Computed values

Crystal  Space group  Method  Calculated band gap [eV]  experimental value
RbAuAl₂Te₄  P1̄, triclinic  HSE06  2.43  -
PF3  Cmc21  r2SCAN+rVV10  5.79  -
CdZn3Se4  P63mc  HSE06  2.19  CdZn3Se4 (alloy, F-43m): band gap = 2.46 eV (film, 15 K, photoluminescence)
AlAsO₄ (aluminium arsenate)  P2/c, monoclinic  HSE06  4.68  -